Calculated properties

| Crystal | Space group | Case | Theory | Calculated bandgap energy [eV] | experimental value |
|---|---|---|---|---|---|
| NaAl2S3I | Cm | in the AgAl2S3I lattice | DD-RSH-CAM | 4.23 | - |
| Cu2ZnGeTe4 | I-4 | - | HSE06 | 0.56 | - |
| ZrSn2SSe5 | P3m1 | - | B3PW91 | 1.66 | - |
| ZrW4Se10 | P-3m1 | in the ZrTi4Se10 lattice | HSE06 | 0.00 | - |
| Rb2WBr6 | Fm-3m | - | rVV10+U | 0.00 | - |
| TaBAsO | P4/nmm | - | HSEsol | 0.00 | - |
| MgRhF6 | P-3 | - | mBEEF | 0.00 | - |
| AgC4N3 | Ima2 | - | HSE06+D3(BJ) | 4.68 | - |
| alpha-GaCuO2 | - | - | HISS+SOC | 3.38 | band gap 2.55 eV (powder, optical absorption) |
| Ba4CuAuSb2 | P4/mmm | - | LDA | 0.34 | - |
| CsCl-type TiAu | - | pressure: 5 GPa | HSEsol | 0.00 | - |
| Sr3MoO6 | P2_1/c | - | PBEsol | 2.33 | - |